At the MACE-MPA-0 (machine-learned potential) level, ordered Hg0.2Zn0.8S in R3m (-1% uniaxial strain along [1-100]) shows a volume of 21.4 Å³/atom.
According to SevenNet-0+D3(BJ) (machine-learned potential), ordered Ga1.5Al0.5O3 in Cm (at 2 GPa) has a volume of 10.3 Å³/atom.
At the DFT (PBEsol) level, Cs2PtI6 in Fm-3m (+1.6% biaxial strain in the (111) plane) shows a volume of 40.9 Å³/atom. When unstrained Cs2PtI6 (Fm-3m) is measured, the volume is 38.59 Å³/atom (diffraction).
According to AM05, ordered Sc0.25In0.25Al0.5N in P4/mmm has a volume of 10.3 Å³/atom.